At the PBEsol+D3(BJ) level, B3 aluminum antimonide (+2% [110] uniaxial strain, lateral dimensions fixed) (remark: without LO-TO splitting) shows a highest-frequency Γ mode without LO–TO splitting of 324 cm⁻¹. When unstrained AlSb (F-43m) is measured, the highest zone-centre phonon is 319 cm⁻¹ (infrared reststrahlen reflectivity).
According to hybrid DFT (HSE06), CdSe<sub>2</sub>Sn (P4/mmm, #123) (remark: without LO-TO splitting) has a highest-frequency Γ mode without LO–TO splitting of 119 cm⁻¹.
According to PET-MAD-S 1.6 (machine-learned potential), As<sub>2</sub>In<sub>3</sub>P (I-4m2, #119) (remark: without LO-TO splitting) has a highest-frequency Γ mode without LO–TO splitting of 295 cm⁻¹.
According to r²SCAN+rVV10, Al<sub>2</sub>Au<sub>2</sub>SeTe<sub>3</sub> (P3m1, #156) (remark: doubtful: it relaxed to a cell whose proportions differ from the given one's by over 8%; without LO-TO splitting) has a highest-frequency Γ mode without LO–TO splitting of 387 cm⁻¹.
According to DFT (r2SCAN), Ca<sub>4</sub>MgTe<sub>5</sub> (Immm, #71) (+2% biaxial strain parallel to (001), zero out-of-plane strain) (remark: without LO-TO splitting) has a highest-frequency Γ mode without LO–TO splitting of 207 cm⁻¹.
According to DFT (r2SCAN), Ga3AlP2Sb2 (R3m) (-1.2% uniaxial strain along [11-20]) (remark: without LO-TO splitting) has a highest-frequency Γ mode without LO–TO splitting of 433 cm⁻¹.
According to SevenNet-0 (machine-learned potential), IrSc<sub>2</sub>Sn (P4/mmm, #123) (remark: without LO-TO splitting) has a highest-frequency Γ mode without LO–TO splitting of 212 cm⁻¹.
According to DFT (PBEsol), stannite-type CCdTS (P = 3 GPa) (remark: without LO-TO splitting) has a highest-frequency Γ mode without LO–TO splitting of 357 cm⁻¹.
According to PET-MAD-S 1.6 (machine-learned potential), Cd<sub>3</sub>MgSeTe<sub>3</sub> (P3m1, #156) (remark: without LO-TO splitting) has a highest-frequency Γ mode without LO–TO splitting of 268 cm⁻¹.
According to hybrid DFT (HSE06), gadolinium aluminate (R-3c, #167) (remark: without LO-TO splitting) has a highest-frequency Γ mode without LO–TO splitting of 779 cm⁻¹.
According to DFT (PBEsol), Ba<sub>2</sub>InO<sub>6</sub>P (Fm-3m, #225) (+2.25% biaxial strain parallel to (001), zero out-of-plane strain) (remark: without LO-TO splitting) has a highest-frequency Γ mode without LO–TO splitting of 691 cm⁻¹.
At the DFT (r2SCAN) level, Al<sub>2</sub>RhRu (Fm-3m, #225) (keeping the RhCoAl<sub>2</sub> lattice) (remark: without LO-TO splitting) shows a highest-frequency Γ mode without LO–TO splitting of 387 cm⁻¹.
At the HISS level, CuFSeSr (P4/nmm, #129) (+1% uniaxial deformation along [110]) (remark: without LO-TO splitting) shows a highest-frequency Γ mode without LO–TO splitting of 307 cm⁻¹.
According to MACE-MPA-0 (machine-learned potential), MgAl2TiO6 (R3) (-1.2% uniaxial strain along [0001]) (remark: without LO-TO splitting) has a highest-frequency Γ mode without LO–TO splitting of 708 cm⁻¹.
At the PET-OMat-S (machine-learned potential) level, AgCu<sub>2</sub>SbTe<sub>4</sub> (I-42m, #121) (remark: without LO-TO splitting) shows a highest-frequency Γ mode without LO–TO splitting of 167 cm⁻¹.
According to SevenNet-0 (machine-learned potential), FK<sub>3</sub>O<sub>4</sub> (I4/mmm, #139) (remark: without LO-TO splitting) has a highest-frequency Γ mode without LO–TO splitting of 1199 cm⁻¹.